Compound	Symmetry	System	measured	Theory	Result
Sc10Sb3Te3	P-62m	Cl substituting for Te, 1 in 6	-	r2SCAN+SOC	substitution energy 0.9 eV
orthorhombic AGS	-	(010) facet, 11.9 Å thick film	AgGaS2 (Pna21): band gap 2.7 eV (nanostructure, 295 K, optical absorption)	r2SCAN+D3(BJ)-ATM	calculated band gap 2.1 eV
orthorhombic Nd$_2$Cu$_2$Cd	#65	-	-	WC	net moment 1.6 μB/atom
tetragonal ordered Cd$_{0.75}$Zn$_{0.25}$Te	#115	gold incorporated on the cadmium sublattice (AuCd) (site 1 of 2), 1 in every 12 substituted	-	DFT-HSE06	calculated widest gap near the Fermi level 1.299 eV; calculated gap between filled and empty levels 0.000 eV